Formula & Symmetry & System & Theory & Calculated smallest direct gap [eV] & observed \\
\hline
ordered W$_{0.5}$Mo$_{0.5}$S$_{2}$ & P-6m2 & +3% biaxial strain in the (0001) plane, other dimensions held & PBE+D3(BJ) & 1.235 & unstrained W0.5Mo0.5S2 (alloy, 2H, P63/mmc): smallest direct gap 1.94 eV (80 K, reflectance spectroscopy) \\